DFT results

DFT-HSE06 run on GaAl₅N₆ (P31m, trigonal), C substituting for N (site 2 of 3), 1 in 18 finished: theoretical widest gap in the density of states around E_F = 4.031 eV, theoretical energy gap between occupied and unoccupied states = 0.000 eV, cell spin magnetic moment = 1 μ_B, maximum site-projected spin moment = 0.321 μ_B
DFT (LDA) run on MoPI (P6₃mc, hexagonal), sheet, 3 layers (remark: doubtful) finished: work function φ = 5.3 eV
DFT-PBEsol run on LiSc₂Pt (Fm-3m, cubic) finished: average volume per atom = 17 Å³/atom
DFT-PBEsol run on monoclinic KO3Cl (P21/m), (010) surface, 11.2 Å film finished: theoretical VBM–CBM gap = 5.1 eV [experiment: bulk KO3Cl (P21/m): band gap 8.0 eV (reflection and photoemission yield spectra)]
PW91 run on antiperovskite Rb3AuO (Pm-3m) finished: E_f = -0.7 eV atom⁻¹
PBE0 run on Ga₂Al₂SiO₈ (001) (C2/m, monoclinic), 22.4 Å film finished: electron affinity χ = 3.9 eV
PBE+D3(BJ) run on HfTiTe₁₀ (Amm2, orthorhombic), sheet, 1 layer finished: work function φ = 4.4 eV
PW91 run on Al₄P₃As (010) (Cm, monoclinic), 5.9 Å film finished: VBM depth below vacuum = 5.4 eV
DFT-PBEsol run on HZO (HfZrO₄) (P-4m2, tetragonal), Cu substituting for Zr, 1 in 4 finished: energy of substitution = 11.5 eV
PET-OMAD-S (machine-learned potential) run on AlInSb₂ (P-4m2, tetragonal) finished: ΔE_mix vs. F-43m AlSb and F-43m InSb = 8.486 meV per atom
DFT-HSE06 run on SnGeSi (010) (Cm, monoclinic), 4.2 Å film, hydrogen-capped finished: theoretical VBM–CBM gap = 2.6 eV
PET-MAD-S 1.6 (machine-learned potential) run on Cd₂ZnSTe₂ (11-20) (P3m1, trigonal), 4.3 Å film finished: γ_surf = 0.3 J/m^2
DFT-r2SCAN run on Ni₄Al₃Sn (Im-3m, cubic), neutral antisite Al on the Ni sublattice, 32-atom cell finished: average outward movement of the atoms coordinating the defect site = 0.104 Å, maximum host-atom displacement = 0.109 Å
DFT-PBEsol run on eitelite Na₂MgC₂O₆, Pb substituting for Na, 1 in 8 finished: cell spin magnetic moment = 0.998 μ_B, maximum site-projected spin moment = 0.215 μ_B
DFT-PBE run on Hf2RuNi (Fm-3m) finished: density of states within about 0.2 eV of the Fermi energy = 0.780 states/eV per atom, average v_F = 3.894 10⁵ m/s, Voigt–Reuss–Hill shear modulus = 50.54 GPa, Hill-averaged Young's modulus = 138.1 GPa, c11 = 216.5 GPa, c12 = 150.0 GPa
PBE+U run on silver manganese phosphate (AgMnPO₄) (P-1, triclinic) finished: theoretical widest gap in the density of states around E_F = 1.680 eV, theoretical energy gap between occupied and unoccupied states = 1.680 eV